Calculated properties

rhombohedral yttrium aluminum oxide YAlO3 (space group R-3c), (11-20)-oriented surface, film thickness 7.9 Å; DFT-PBEsol; electron affinity χ 2.5 eV
HfTi2SnO8 (space group Imm2); DFT-r2SCAN; electron effective mass m* 0.92 m₀
tetragonal Sr2CuO2I2 (space group I4/mmm), freestanding sheet, 2-layer stack; DFT (LDA) (remark: doubtful); DOS near EF (about ±0.2 eV) 0.172 states/eV per atom
low cristobalite (SiO2), (100)-oriented surface, film thickness 5.0 Å; PBE+D3; surface energy γ 0.8 J m⁻² [expt.: SiO2 (phase not stated): mean surface energy 0.307 J/m² (silica)]
monoclinic magnesium cadmium zinc telluride MgCd3ZnTe5 (space group Cm), neutral Te self-interstitial (Te_i), 30-atom simulation cell; HSE06@PBE; computed widest band gap in the vicinity of the Fermi level 1.866 eV; computed E_gap (HOMO-LUMO) 1.866 eV
trigonal intermetallic Cu5Zn (space group P-3m1), (10-10)-oriented surface, film thickness 8.8 Å; DFT-PBE; computed electronic band gap 0.0 eV
orthorhombic barium lead zirconium oxide BaPbZr2O6 (space group Pmm2); DFT-PBE; computed widest band gap in the vicinity of the Fermi level 3.360 eV; computed E_gap (HOMO-LUMO) 3.360 eV
Hf2ZrS6 (space group P-31m), sheet, 4 layers; PBE+D3(BJ); cleavage energy 0.4 J m⁻²
monoclinic MnPS3 (space group C2/m); DFT (LDA) (remark: not the ground state); total magnetic moment per atom 1.0 μB/atom
alpha-GeS, In replacing Ge (In_Ge), 12.5% In-doped; rev-vdW-DF2; unit cell dimension a 10.77 Å; lattice parameter b 3.698 Å; c 4.242 Å; mean distance between the dopant and its 3 nearest neighbours 2.696 Å; relative variation of the volume per atom 0.980 %
hexagonal ordered W0.5Mo0.5Te2 (space group P-6m2), neutral Mo vacancy (V_Mo), 24-atom cell, chemical potentials of the pure elements; rev-vdW-DF2 (remark: doubtful); defect formation energy 2.9 eV
monoclinic AgGaSeTe (space group Cc), (010)-oriented surface, film thickness 12.9 Å; vdW-DF-cx (remark: doubtful: it includes the strain energy of another functional's geometry); surface energy γ 0.4 J m⁻²
Li5Al4 (space group P-3m1), (10-10) surface, 11.5 Å film; PBE+D3(BJ); DOS near EF (about ±0.2 eV) 0.293 states/eV per atom
hexagonal ordered W0.5Mo0.5S2 (space group P-6m2), at a (0001) biaxial strain of +2.25%; DFT-HSE06; computed widest band gap in the vicinity of the Fermi level 1.044 eV; computed E_gap (HOMO-LUMO) 1.044 eV [expt.: unstrained W0.5Mo0.5S2 (alloy, P63/mmc): band gap 1.4 eV (photoluminescence at ambient conditions)]
fluorite-type LuH2, (111)-oriented surface, film thickness 14.5 Å; PBE+D3 (remark: doubtful: it includes the strain energy of another functional's geometry); surface energy γ 1.2 J m⁻²
rhombohedral lanthanum zirconium oxide La4Zr3O12 (space group R-3); DFT-r2SCAN; unit cell dimension a 5.837 Å; c 26.68 Å; density 6.463 g/cm^3; mean nearest-neighbour (NN) spacing 2.149 Å; mean bond length at the Zr site for 6-fold coordination 2.109 Å